## ordered Mg0.25Cd0.5Hg0.25Te (space group I-42m), point defect Al_{Hg}, substitution level 1/4
HSE results
calculated widest gap in the density of states around E_F: 1.533 eV
calculated energy gap between occupied and unoccupied states: 0.000 eV

## PbGeTeO6 (space group P312)
sX-LDA results
calculated widest gap in the density of states around E_F: 3.181 eV
calculated energy gap between occupied and unoccupied states: 3.181 eV

## ordered ZnIn0.5Al1.5O4 (space group P1), point defect Ga_{Al} (site 3 of 3), substitution level 1/6
r²SCAN results
calculated widest gap in the density of states around E_F: 2.599 eV
calculated energy gap between occupied and unoccupied states: 2.599 eV

## LiNbO3-type zinc metastannate (space group R3c)
DD-RSH-CAM results
calculated widest gap in the density of states around E_F: 4.536 eV
calculated energy gap between occupied and unoccupied states: 4.536 eV
observed: band gap 3.4 eV

## CdBi2PbO6 (space group R3)
HSE results
calculated widest gap in the density of states around E_F: 3.027 eV
calculated energy gap between occupied and unoccupied states: 3.027 eV

## BTO (BaTiO3) (space group C222_1)
HSE results
calculated widest gap in the density of states around E_F: 3.629 eV
calculated energy gap between occupied and unoccupied states: 3.629 eV
observed: BaTiO3 (P4mm): band gap 3.1 eV (single crystal)

## rhombohedral LAO (space group R-3c), point defect B_{Al}, substitution level 1/8
r²SCAN results
calculated widest gap in the density of states around E_F: 4.102 eV
calculated energy gap between occupied and unoccupied states: 4.102 eV
observed: undoped LaAlO3 (R-3c): band gap 5.6 eV (single crystal, optical measurement)

## Ag2PbBr4 (space group C2/m), point defect S_{Br} (2-fold site), substitution level 1/16
HSE results
calculated widest gap in the density of states around E_F: 2.975 eV
calculated energy gap between occupied and unoccupied states: 0.000 eV

## ordered PbSe0.625Te0.375 (space group R-3m)
r2SCAN+rVV10 results
calculated widest gap in the density of states around E_F: 0.740 eV
calculated energy gap between occupied and unoccupied states: 0.740 eV

## post-perovskite magnesium metagermanate, point defect Sn_{Mg}, substitution level 1/6
DSH results
calculated widest gap in the density of states around E_F: 2.780 eV
calculated energy gap between occupied and unoccupied states: 2.735 eV
observed: undoped MgGeO3 (Pbca): optical gap 5.68 eV (polycrystal, 295 K, diffuse reflectance)

## SnGeSi4 (space group I-4m2)
r2SCAN+SOC results
calculated widest gap in the density of states around E_F: 0.375 eV
calculated energy gap between occupied and unoccupied states: 0.375 eV

## Ba4NiO6 (space group R-3c)
DD-PBE0 results
calculated widest gap in the density of states around E_F: 2.786 eV
calculated energy gap between occupied and unoccupied states: 2.786 eV

## PbCd2Hg2Se5 (space group P1), neutral point defect V_{Cd} (site 1 of 2), 30-atom supercell
GGA-PBEsol results
calculated widest gap in the density of states around E_F: 0.795 eV
calculated energy gap between occupied and unoccupied states: 0.033 eV

## Li4Sr3Ge2N6 (space group C2/m), point defect P_{N} (5-fold site), substitution level 1/18
HSE results
calculated widest gap in the density of states around E_F: 3.178 eV
calculated energy gap between occupied and unoccupied states: 3.178 eV

## Mg3S2Se (space group Cc)
rVV10+SOC results
calculated widest gap in the density of states around E_F: 2.809 eV
calculated energy gap between occupied and unoccupied states: 2.809 eV

## AuSiAs (space group P1), point defect Bi_{Si} (site 2 of 2), substitution level 1/12
SCAN results
calculated widest gap in the density of states around E_F: 0.392 eV
calculated energy gap between occupied and unoccupied states: 0.000 eV

## LiAgAl2Se4 (space group I-42m)
HISS results
calculated widest gap in the density of states around E_F: 3.007 eV
calculated energy gap between occupied and unoccupied states: 3.007 eV

## LaAgSeTe (space group P21/c)
r²SCAN results
calculated widest gap in the density of states around E_F: 0.949 eV
calculated energy gap between occupied and unoccupied states: 0.949 eV

## cesium peroxide (CsO) (space group Cmce), point defect S_{O}, substitution level 1/16
DD-RSH-CAM results
calculated widest gap in the density of states around E_F: 4.766 eV
calculated energy gap between occupied and unoccupied states: 4.766 eV

## Rb2As3 (space group Fmmm), neutral point defect V_{Rb} (10-fold site), 30-atom supercell
WC results
calculated widest gap in the density of states around E_F: 0.414 eV
calculated energy gap between occupied and unoccupied states: 0.000 eV

## monoclinic Cu2SiS3 (space group Cc), silicon-site vanadium, substitution level 1/6
revPBE0 results
remark: doubtful
calculated widest gap in the density of states around E_F: 1.391 eV
observed: undoped Cu2SiS3 (Cc): band gap 2.56 eV (powder)

## LuScHfO5 (space group Cmc2_1), neutral point defect Hf_{Sc}, 32-atom supercell
r2SCAN+rVV10 results
calculated widest gap in the density of states around E_F: 5.016 eV
calculated energy gap between occupied and unoccupied states: 0.000 eV

## Pb2CdSnSe4 (space group R-3m), neutral point defect V_{Se} (next to 3 Cd and 3 Pb), 32-atom supercell
HSE results
calculated widest gap in the density of states around E_F: 0.246 eV
calculated energy gap between occupied and unoccupied states: 0.147 eV

## silicon disulfide (SiS2) (space group P2_1/c), point defect Se_{Si}, substitution level 1/12
DD-PBE0 results
calculated widest gap in the density of states around E_F: 3.231 eV
calculated energy gap between occupied and unoccupied states: 3.231 eV